Crystal & Space group & Functional & Result & observed \\
\hline
CdSb-type ZnAs & - & PBE+D3 & lattice parameter along the a axis 5.648 Å; cell parameter along the b axis 7.221 Å; cell length c 7.509 Å & a = 5.677, b = 7.28, c = 7.559 Å (X-ray diffraction, on the paper's own axes) \\
CdO & #225 & LAK & lattice parameter along the a axis 4.774 Å & a = 4.7 Å \\
Zn2PN3 & Cmc21 & vdW-DF3-opt2 & lattice parameter along the a axis 9.339 Å; cell parameter along the b axis 5.459 Å; cell length c 4.964 Å & a = 9.378, b = 5.477, c = 4.924 Å (powder X-ray diffraction, on the paper's own axes) \\
UO & #225 & optB86b-vdW & lattice parameter along the a axis 4.834 Å & a = 4.92 Å (NaCl type, 298 K) \\